{"formula": "YHf2N3", "sg": "#164", "xc": "HSE06", "remark": "without LO-TO splitting", "top zone-centre optical mode [cm-1]": 531}
{"formula": "Be", "sg": "#194", "case": "+1.8% shear strain between [0001] and [11-20]", "xc": "MN12-SX", "near-Fermi-level density of states (DOS, window half-width ≈ 0.2 eV) [states/eV per atom]": 0.054}
{"formula": "ordered LaRuGe0.5Si0.5", "sg": "#99", "case": "at 6 GPa", "xc": "HSE06", "remark": "without LO-TO splitting", "top zone-centre optical mode [cm-1]": 366}
{"formula": "NiWO4", "sg": "P2/c", "case": "-1.5% biaxial strain in the (100) plane", "xc": "r²SCAN+rVV10", "remark": "not the ground state", "maximum spin magnetic moment on a single atom [μB]": 1.686, "measured": "NiWO4 (P2/c): ordered moment = 2.25 μB (for Ni, by neutron diffraction, on a single crystal)"}
{"formula": "HfNbRh6", "sg": "#123", "xc": "rev-vdW-DF2", "remark": "doubtful: it includes the strain energy of another functional's geometry", "E_form [eV atom⁻¹]": -0.6}
{"formula": "CsRbOsO2F4", "sg": "#8", "case": "-1.5% biaxial strain in the (001) plane", "xc": "r²SCAN", "E_strain [meV atom⁻¹]": 1.395, "avg. in-plane stress (+ = tension) [GPa]": -0.839}
{"formula": "AgAlTe2", "sg": "P42/m", "xc": "HSE06", "E_form [eV atom⁻¹]": -0.4}
{"formula": "Sn2Sb2Te3Se2", "sg": "Cm", "xc": "PBEsol", "remark": "doubtful: differences from other cells or methods may come from unequal k-meshes, smearings or other settings", "Γ-point frequency of the computational cell's topmost phonon branch [cm-1]": 149.7}
{"formula": "ScRhAu2", "sg": "#123", "case": "-3% uniaxial strain along [110]", "xc": "LDA", "near-Fermi-level density of states (DOS, window half-width ≈ 0.2 eV) [states/eV per atom]": 0.118, "stress along the uniaxial loading direction (positive for tension) [GPa]": -7.797}
{"formula": "AgTl3As2Se2", "sg": "#115", "case": "on the lattice of AgIn3As2Se2", "xc": "LDA", "theoretical energy gap [eV]": 0.0}
{"formula": "MgZn3Se4", "sg": "P-4m2", "xc": "PBEsol", "remark": "without LO-TO splitting", "top zone-centre optical mode [cm-1]": 328}
{"formula": "CaHfSb", "sg": "#129", "xc": "optB88-vdW", "near-Fermi-level density of states (DOS, window half-width ≈ 0.2 eV) [states/eV per atom]": 0.362}
{"formula": "Ti2Nb2VFe", "sg": "#12", "xc": "AM05", "remark": "doubtful: it includes the strain energy of another functional's geometry", "ΔE_mix vs. R-3m Ti2V3Fe and R-3m Ti2Nb3Fe [meV atom⁻¹]": 25.79}
{"formula": "cassiterite (SnO2)", "xc": "PBEsol+D3(BJ)", "theoretical minimum direct energy gap [eV]": 1.110, "measured": "band gap = 3.6 eV (n-type)"}
{"formula": "ordered Al0.25In0.75O", "sg": "#38", "xc": "HISS", "aggregate shear-wave velocity VS [km s⁻¹]": 2.551, "Debye temperature derived from elastic moduli [K]": 336.3}
{"formula": "R-Nb2O5", "sg": "#12", "case": "-1% uniaxial strain along [010]", "xc": "G0W0+BSE", "binding energy of the first direct exciton [eV]": 0.928, "n_BSE(589 nm)": 2.243, "measured": "unstrained Nb2O5 (B, C2/c): refractive index = 2.64 (at 632.8 nm)"}
{"formula": "BaNiO3", "sg": "#186", "xc": "PBEsol+U", "cell volume per atom [Å³/atom]": 13, "measured": "volume = 13.20 Å³/atom (diffraction)"}
{"formula": "Sc3Sb2Se", "sg": "#71", "case": "-2.4% uniaxial strain along [100]", "xc": "MGGAC", "near-Fermi-level density of states (DOS, window half-width ≈ 0.2 eV) [states/eV per atom]": 0.346}
{"formula": "Ti2W3", "sg": "#166", "case": "+3% biaxial strain in the (0001) plane", "xc": "LDA", "near-Fermi-level density of states (DOS, window half-width ≈ 0.2 eV) [states/eV per atom]": 1.168, "E_strain [meV atom⁻¹]": 26.15, "avg. in-plane stress (+ = tension) [GPa]": 9.200}
{"formula": "Hf2MoSiC4", "sg": "#156", "case": "+1.5% uniaxial strain along [1-100]", "xc": "PBEsol", "remark": "doubtful: the cells may differ in a second way, such as a distortion that only some of them made, so their differences needn't come from the stated change", "E_strain [meV atom⁻¹]": 1.403}
{"formula": "ordered CdS0.6Se0.4", "sg": "#119", "case": "-1% uniaxial strain along [001]", "xc": "r²SCAN", "E_strain [meV atom⁻¹]": 0.202, "stress along the uniaxial loading direction (positive for tension) [GPa]": -0.239}
{"formula": "VN", "sg": "#189", "case": "on the lattice of TiN", "xc": "LDA", "near-Fermi-level density of states (DOS, window half-width ≈ 0.2 eV) [states/eV per atom]": 0.390}
{"formula": "VMoP2", "sg": "#26", "xc": "PET-MAD-S 1.6 (machine-learned potential)", "remark": "without LO-TO splitting", "top zone-centre optical mode [cm-1]": 408}
{"formula": "ordered Mg0.2Cd0.8Se", "sg": "#160", "xc": "PBEsol", "remark": "doubtful: two programs disagree under PBEsol", "κL along the c axis at 300 K [W m⁻¹ K⁻¹]": 4.900}
{"formula": "K2Mg2SbP", "sg": "P4mm", "case": "1 + 1 superlattice", "xc": "HLE17", "remark": "doubtful", "harmonic average of the effective mass of holes over crystal directions [m₀]": 0.731}
{"formula": "Y3Zn", "sg": "#123", "xc": "PBEsol", "cell volume per atom [Å³/atom]": 26}
{"formula": "3R-Lu2CCl2", "case": "at 1.5 GPa", "xc": "rVV10", "cell volume per atom [Å³/atom]": 20}
{"formula": "In6AlP4As3", "sg": "R3m", "xc": "r²SCAN+rVV10", "cell volume per atom [Å³/atom]": 26}
{"formula": "ordered Mg0.25Hg0.75S0.5Te0.5", "sg": "#160", "case": "+1% biaxial strain in the (0001) plane", "xc": "MACE-MPA-0 (machine-learned potential)", "remark": "without LO-TO splitting", "top zone-centre optical mode [cm-1]": 257}
{"formula": "Ti3InSi2", "sg": "P4/mmm", "xc": "PET-OMAD-S (machine-learned potential)", "E_form [eV atom⁻¹]": -0.5}
{"formula": "Ni6Cu2C", "sg": "#225", "case": "on the lattice of Ni6Zn2C", "xc": "r²SCAN", "intrinsic resistivity at 300 K [micro-ohm cm]": 8}
{"formula": "AlGeP", "sg": "#160", "case": "on the lattice of AlSiP", "xc": "HSE06", "theoretical energy gap [eV]": 1.2}